Simulation summary

Q: What does r²SCAN give for Ag₂Cu₃NiSn₂ (R3m, no. 160) (at 1.5 GPa)?
A: The cell volume per atom is 15 Å3/atom.

Task: estimate the SevenNet-0 (machine-learned potential) result for CoNi₃Si₈ (Pm3̄m, no. 221) (+1.6% biaxial strain in the (110) plane).
Answer: cell volume per atom 13 Å3/atom

Q: What does WC give for FeCoMnNi (Pmmm, no. 47) (remark: not the ground state)?
A: The cell volume per atom is 11 Å3/atom.

Task: estimate the PW91 result for spinel CdAl2O4 (Fd-3m).
Answer: cell volume per atom 11 Å3/atom

Q: What does PBEsol give for Cd₇Si (P4/mmm, no. 123) (+1% uniaxial strain along [001])?
A: The cell volume per atom is 21 Å3/atom.

Task: estimate the PET-OMat-S (machine-learned potential) result for inverse Heusler Fe₂NiSi (at 20 GPa).
Answer: cell volume per atom 10 Å3/atom

Task: estimate the PBE result for Mg₂SnSe₃ (P3̄m1, no. 164).
Answer: cell volume per atom 23 Å3/atom

When Ba2LaRuO6 (P-1) at ambient pressure is measured, the volume is 15.59 Å³/atom (diffraction).
Task: estimate the PET-OMat-S+D3(BJ) (machine-learned potential) result for Ba₂LaRuO₆ (R3̄, no. 148) (at 2.5 GPa).
Answer: cell volume per atom 15 Å3/atom

Task: estimate the PET-MAD-S 1.6 (machine-learned potential) result for GeSi5N8 (I-4) (-3% uniaxial strain along [110]).
Answer: cell volume per atom 10 Å3/atom

Task: estimate the PBE result for Ni2Ge (P63/mmc).
Answer: cell volume per atom 12 Å3/atom

Task: estimate the PBE result for TiCrAlC (P3̄m1, no. 164) (+1% biaxial strain in the (0001) plane).
Answer: cell volume per atom 13 Å3/atom

As measured, KNiP3O9 (R3) has a volume of 14.58 Å³/atom (diffraction).
Task: estimate the MACE-MPA-0 (machine-learned potential) result for KNiP3O9 (R3).
Answer: cell volume per atom 15 Å3/atom

As measured, unstrained Bi2Te3 (R-3m) has a volume of 33.87 Å³/atom (diffraction).
Q: What does PBE+D3(BJ) give for bismuth telluride (R3̄m, no. 166) (-1.5% biaxial strain in the (0001) plane)?
A: The cell volume per atom is 33 Å3/atom.

Q: What does LDA give for Sn2Ge2SeSTe2 (Pm)?
A: The cell volume per atom is 25 Å3/atom.

Q: What does LAK give for Ruddlesden-Popper Sr₂HfO₄ (I4/mmm, no. 139)?
A: The cell volume per atom is 15 Å3/atom.

Task: estimate the SevenNet-l3i5 (machine-learned potential) result for Mg₂HfSnO₆ (Fm3̄m, no. 225) (at 4.5 GPa).
Answer: cell volume per atom 13 Å3/atom

Q: What does PET-OMAD-S (machine-learned potential) give for NbTa5 (Cmmm)?
A: The cell volume per atom is 18 Å3/atom.

Q: What does r²SCAN give for Hf₄CN₃ (Cmmm, no. 65) (+1% biaxial strain in the (100) plane)?
A: The cell volume per atom is 12 Å3/atom.

Q: What does SevenNet-l3i5 (machine-learned potential) give for MgCuZn (Imma, no. 74)?
A: The cell volume per atom is 15 Å3/atom.

Q: What does Stillinger-Weber (force field) give for ordered Cd₀.₂₅Hg₀.₇₅S₀.₈₇₅Se₀.₁₂₅ (Cm, no. 8)?
A: The cell volume per atom is 25 Å3/atom.

Task: estimate the PET-MAD-S 1.6 (machine-learned potential) result for HfNb₂N₃ (I4/mmm, no. 139) (+1% uniaxial strain along [001]).
Answer: cell volume per atom 11 Å3/atom

As measured, AuZn (Pm-3m) at ambient pressure has a volume of 16.23 Å³/atom (diffraction).
Task: estimate the PET-OMat-S (machine-learned potential) result for B2 AuZn (Pm3̄m, no. 221) (at 4 GPa).
Answer: cell volume per atom 16 Å3/atom

As measured, InSb (F-43m) has a volume of 33.98 Å³/atom (diffraction).
Task: estimate the PET-OMat-S (machine-learned potential) result for zinc-blende InSb (F-43m).
Answer: cell volume per atom 37 Å3/atom

In the lab, unstrained ScFe2 (Fd-3m) shows a volume of 14.53 Å³/atom (diffraction).
Q: What does PBEsol give for C14 ScFe₂ (P6₃/mmc, no. 194) (-2% biaxial strain in the (10-10) plane)?
A: The cell volume per atom is 13 Å3/atom.